{"compound": "Zr2NiSi4Te2", "space_group": "No. 139", "method": "r²SCAN", "ρ_calc [g/cc]": 5.66, "ΔE vs. competing phases [meV atom⁻¹]": 5, "E_coh [eV per atom]": 5.07, "total DOS at the Fermi energy [per eV per atom]": 0.26}
{"compound": "Ac2Si2Se7", "space_group": "No. 14", "method": "r²SCAN", "volume [Å^3/atom]": 30.3}
{"compound": "V14Ge7C8", "space_group": "No. 187", "method": "r²SCAN", "net magnetic moment μ [μB per atom]": 0.00}
{"compound": "Sr3Pt2Sb2IF", "space_group": "No. 160", "method": "r2SCAN+rVV10", "ρ_calc [g/cc]": 6.80, "ΔE vs. competing phases [meV atom⁻¹]": 131, "E_coh [eV per atom]": 4.53, "total DOS at the Fermi energy [per eV per atom]": 0.35}
{"compound": "K4Ba4Bi4HfSn3O24", "space_group": "I-42m", "method": "r²SCAN", "ρ_calc [g/cc]": 7.12, "ΔE vs. competing phases [meV atom⁻¹]": 33, "E_coh [eV per atom]": 4.62}
{"compound": "scandium mononitride", "space_group": "No. 194", "system": "NM calculation", "method": "r2SCAN+rVV10", "volume [Å^3/atom]": 11.4, "measured": "ScN (Fm-3m): volume 11.46 Å³/atom (diffraction)"}
{"compound": "K2Ni(CN)2", "space_group": "No. 136", "method": "HSE06", "computed band-gap energy [eV]": 2.33}
{"compound": "X2-lutetium oxyorthosilicate", "space_group": "No. 15", "method": "HSE06", "computed band-gap energy [eV]": 6.32, "measured": "optical gap 6.6 eV (8 K)"}
{"compound": "BaSi2O2N2", "space_group": "No. 60", "method": "HSE06", "computed minimum direct band gap [eV]": 4.44}
{"compound": "Ta2VC3", "space_group": "No. 12", "system": "H interstitial", "method": "r²SCAN", "binding energy of an extra hydrogen atom to the host lattice [eV]": -1.45, "partial atomic volume of a single added H atom [Å3]": 3.2, "change in total magnetization of the cell upon insertion of one H atom [μB]": 0.20}
{"compound": "Be3TeSe2", "space_group": "No. 156", "method": "r2SCAN+rVV10", "net magnetic moment μ [μB per atom]": 0.00}
{"compound": "Cu2Ni4(TeO6)(TeO3)2", "space_group": "No. 2", "method": "r2SCAN+U", "incompressibility [GPa]": 65}